{"compound": "Cs2Li4Br5Cl", "space_group": "I-42m", "system": "+3.6% shear strain between [100] and [001]", "method": "r²SCAN", "softest optical mode frequency at q = 0 (negative if unstable) [1/cm]": 46.22, "mean clamped-ion dielectric constant": 2.739, "zero-frequency electronic refractive index (directional average)": 1.655}
{"compound": "2H-zinc selenide", "system": "uniaxial strain ∥ [11-20]: +1%", "method": "PBEsol+U", "remark": "without LO-TO splitting", "highest Γ-point phonon frequency [1/cm]": 214, "measured": "unstrained ZnSe (zincblende, F-43m): highest zone-centre phonon 207 cm⁻¹ (Raman scattering)"}
{"compound": "Hf2TiN2", "space_group": "R-3m", "method": "GGA-PBEsol", "basal-plane ρλ [10⁻¹⁶ Ω m²]": 30.83, "ρ_0 × λ (∥ c) [10⁻¹⁶ Ω m²]": 20.95, "ν_VRH": 0.260, "longitudinal sound speed in the polycrystalline material [km/s]": 5.689, "shear sound speed (polycrystalline) [km/s]": 3.241, "Θ_D (elastic) [K]": 459.1}
{"compound": "Pt3Ba", "space_group": "R-3m, rhombohedral", "system": "-4.5% axial strain along [11-20] at fixed cross-section", "method": "GGA-PBEsol", "remark": "without LO-TO splitting", "highest Γ-point phonon frequency [1/cm]": 213}
{"compound": "Al3Ru2", "space_group": "I4/mmm, tetragonal", "system": "+2% axial strain along [100] at fixed cross-section", "method": "LDA", "N(E) within ~0.2 eV of E_F [states/eV per atom]": 0.273, "strain energy [meV per atom]": 5.600, "tension-positive uniaxial stress [GPa]": 6.714}
{"compound": "ordered Sc0.5In0.5N", "space_group": "Cmmm, orthorhombic", "method": "GGA-PBEsol", "Θ_D (elastic) [K]": 610.0}
{"compound": "GaMn", "space_group": "P213, cubic", "method": "r²SCAN", "computed band gap [eV]": 0.00}
{"compound": "NiCu2W", "space_group": "P4/mmm, tetragonal", "method": "GGA-PBEsol", "N(E) within ~0.2 eV of E_F [states/eV per atom]": 1.384, "Fermi velocity averaged over the Fermi surface [10⁵ m/s]": 2.415, "C11 [GPa]": 259.3, "C12 [GPa]": 270.2, "C13 [GPa]": 165.4, "C33 [GPa]": 283.8}
{"compound": "MgHfIrAl", "space_group": "F-43m", "method": "HSE", "mean atomic volume [Å3/atom]": 16.1}
{"compound": "Nb2TaMo3", "space_group": "P4mm", "method": "GGA-PBEsol", "incompressibility [GPa]": 234}
{"compound": "alpha-SnS", "space_group": "Pnma", "system": "at 4 GPa", "method": "r²SCAN", "longest Sn bond length in the first coordination shell [Å]": 2.635, "volume change [%]": -10.55}
{"compound": "Ag3Cu2", "space_group": "Immm, orthorhombic", "method": "GGA-PBEsol", "softest optical mode frequency at q = 0 (negative if unstable) [1/cm]": 71.83}
{"compound": "Li3YP2", "space_group": "P-3m1", "method": "HSE", "computed band gap [eV]": 0.83}
{"compound": "La4S2TeSeH4", "space_group": "C2/m, monoclinic", "system": "(001) plane strained biaxially by +2.4%", "method": "mBEEF", "strain energy [meV per atom]": 9.574, "mean in-plane stress (negative in compression) [GPa]": 3.211}
{"compound": "ordered Mg2Ta0.5Nb0.5N3", "space_group": "Cm, monoclinic", "system": "(100) plane strained biaxially by +0.8%", "method": "PBEsol+DMFT", "maximum long-time d-shell magnetic moment in the paramagnetic phase [Bohr magnetons]": 0.000, "largest unscreened (instantaneous) d-shell local moment [Bohr magnetons]": 1.548}
{"compound": "cesium hexafluorobromate", "space_group": "R-3m, rhombohedral", "system": "(11-20) plane strained biaxially by +0.75%", "method": "HSE", "mean atomic volume [Å3/atom]": 20.5, "measured": "unstrained CsBrF6 (R-3): volume 17.48 Å³/atom (diffraction)"}